Rb₂PdAsP (space group P2₁/m, #11), -1.2% biaxial strain in the (001) plane | hybrid DFT (HSE06) | calculated band gap 1.68 eV
zircon-type LuPO₄ (space group I4₁/amd, #141), at 6 GPa | HSEsol | calculated band gap 8.19 eV [experimental value: LuPO4 (I41/amd) at ambient pressure: optical gap 8.6 eV (host exciton creation energy)]
SrMg₂InSn (space group Fmm2, #42) | hybrid DFT (HSE06) | calculated band gap 0.00 eV
Pb3Sn2S2Se3 (space group R3m), -1.5% biaxial strain in the (11-20) plane, other dimensions held | HISS+SOC | calculated band gap 0.00 eV
Cs₂HfBr₅I (space group I4mm, #107), +2% uniaxial strain along [110], other dimensions held | r2SCANh | calculated band gap 3.77 eV
InO (space group I4/mmm, #139), -1% biaxial strain in the (001) plane | r2SCANh | calculated band gap 1.80 eV
MnNiO₂ (space group Cmmm, #65), at 8 GPa | hybrid DFT (HSE06) (remark: doubtful) | calculated band gap 1.17 eV
ZnTe, +1.5% uniaxial strain along [111], other dimensions held | LDA+SOC | calculated band gap 0.89 eV [experimental value: unstrained ZnTe (cubic, F-43m): band gap 2.2 eV (298 K)]
LiAlI₄ (space group I-4, #82) | DD-RSH-CAM | calculated band gap 6.04 eV
MoAlSb (space group I4mm, #107) | DFT (r2SCAN) | calculated band gap 0.00 eV
wurtzite GaP (space group P6₃mc, #186), at 0.5 GPa | hybrid DFT (HSE06) | calculated band gap 2.22 eV [experimental value: GaP (wurtzite, P63mc): band gap 2.13 eV (nanostructure, 4 K)]
LaLuO₃ (space group P-6m2, #187) | hybrid DFT (HSE06) | calculated band gap 3.21 eV [experimental value: LaLuO3 (Pnma): optical gap 5.6 eV (at an unstated temperature, on a single crystal)]
Ba₂Cu₂STeSe (space group Cm, #8), -1% biaxial strain in the (001) plane | DFT (LDA) | calculated band gap 0.87 eV
HfCu₄Ga (space group F-43m, #216) | hybrid DFT (HSE06) | calculated band gap 0.00 eV
ZrSSe (space group P21/m) | rev-vdW-DF2 | calculated band gap 0.48 eV [experimental value: ZrSSe (alloy, P-3m1): band gap 1.32 eV (optical absorption)]
Ca2CuO2Cl (space group R-3m) | hybrid DFT (HSE06) | calculated band gap 4.33 eV